Within DFT (PBE), Al-site Cd (site 2 of 3) in WAl5 (space group P6322) (substituted fraction x = 1/30) is found to have an a-axis length of 4.936 angstrom, a c of 8.898 angstrom, a mean dopant-site bond length (CN = 12) of 2.842 angstrom and an atomic volume change ΔΩ/Ω0 of 1.167 %. Zn-site Al (next to 4 S) in Zn5S2Se2Te (space group I-4m2) (10% Al-doped) was studied in DFT (r2SCAN), where its a-axis length equals 4.061 angstrom, its c equals 27.54 angstrom, its mean dopant-site bond length (CN = 4) equals 2.301 angstrom and its atomic volume change ΔΩ/Ω0 equals 1.055 %. Within DFT (PBEsol), rock-salt VC is found to have an a-axis length of 4.119 angstrom, a density ρ of 5.981 g/cm³, a mean nearest-neighbor separation of 2.060 angstrom and a closest atom–atom distance of 2.060 angstrom. Experiment gives it a = 4.16 Å and a density of 5700 kg/m³. Li2Si2O5 (space group Ccc2) was studied in DFT (LDA), where its a-axis length equals 5.748 angstrom, its cell parameter along the b axis equals 14.55 angstrom, its c equals 4.736 angstrom, its density ρ equals 2.517 g/cm³, its mean nearest-neighbor separation equals 1.672 angstrom and its average bond length from Si to its 4 closest atoms equals 1.627 angstrom. Measurements on Li2Si2O5 (Ccc2) find a = 5.807, b = 14.582, c = 4.773 Å (orthorhombic, diffraction, on the paper's own axes) and a density of 2.454 g/cm³ (orthorhombic).